formula, symmetry, case, theory, remark, calculated energy gap [eV], measured
hexagonal close-packed Al, -, uniaxial [0001] strain of +0.8%, HISS, -, 0.00, "unstrained Al (phase not stated): band gap = 0 eV (a metal, no gap)"
BaZrAsPO8, Cm, "(001) biaxial strain, ε = -2.4%", DFT (PBEsol), -, 4.11, -
AgAuIn2Se4, I-4, -, DFT (PBEsol), -, 0.00, -
InMnVCl6, P312, -, DFT-LDA, doubtful: it relaxed to a cell whose proportions differ from the given one's by over 8%, 0.00, -
InNbO4, P2_1/c, -, HSE06 hybrid DFT, -, 3.52, -
InAsO4, I41/a, on the lattice of BiAsO4, DD-r²SCANH, -, 2.86, -
Ca2CrO4, I4/mmm, -, DFT (PBEsol), -, 0.00, -
Ta2Mo, Fmmm, -, r²SCAN+SOC, -, 0.00, -
MgAl2Se4, Cccm, -, DFT-LDA, -, 0.99, -
SrTiO3, R-3c, -, DFT (PBEsol), -, 1.99, "SrTiO3 (cubic perovskite, Pm-3m): band gap = 3.25 eV"
CuPbBi, F-43m, -, M06-SX, -, 0.00, -
WTi4C5, P-6m2, -, DFT-LDA, -, 0.00, -
bct Si, I4/mmm, at 4 gigapascals, DFT (PBEsol), -, 0.00, "Si (diamond structure, Fd-3m) at ambient pressure: band gap = 1.1 eV (0 K)"
SrCaAuGa, R3m, lattice parameters set to SrCaRhGa values, HSE06 hybrid DFT, -, 0.00, -
YLu3S8, P1, -, PBE0, -, 3.48, -
AlTe, Fmm2, -, HSE12, -, 1.71, -
FrScS2, P63/mmc, -, r2SCAN meta-GGA, -, 1.96, -
SnZn3Se3Te, R3m, -, HSE06 hybrid DFT, doubtful, 0.26, -
V2MnRu3, P4/mmm, -, PBEsol+DMFT, not the ground state, 0.00, -
Ni4Zn3Al, I4/mmm, at 5 gigapascals, PBEsol+DMFT, -, 0.00, -
MgZn4Te5, I-4m2, -, HSE06 hybrid DFT, -, 2.29, -
CsCl2, C2/m, lattice parameters set to CsBr2 values, HSE06 hybrid DFT, -, 4.24, -
RbKZn2As2, P-3m1, -, M06-SX, -, 1.00, -
TiTaCo2Si2, Amm2, -, MS1, -, 0.00, -
Mg3N2, P6_3/mmc, -, HSE06 hybrid DFT, -, 2.52, Mg3N2 (Ia-3): band gap = 2.8 eV
CB4Cl6O, R3m, -, DD-RSH-CAM, -, 7.47, -
galena (PbS), Fm-3m, sheared by +4.5% between the [110] and [001] axes, mBEEF, -, 0.50, "unstrained PbS (cubic, Fm-3m): band gap = 0.41 eV (298 K)"
Si3Ge2Sn, I-4m2, uniaxial [001] strain of -1.2%, DFT-LDA, doubtful: the gap is so narrow that the bands may be crossed or inverted, 0.04, -
Cs2NaGaBr6, Fm-3m, -, r²SCAN+D3(BJ)-ATM, -, 2.02, -
InGa3VSb5, R3m, -, TASK, -, 0.00, -
Cu2BeSiS3Se, Cm, -, r²SCAN+SOC, -, 1.59, -
Zr2TiS3Se3, R3, -, HSE06 hybrid DFT, -, 0.96, -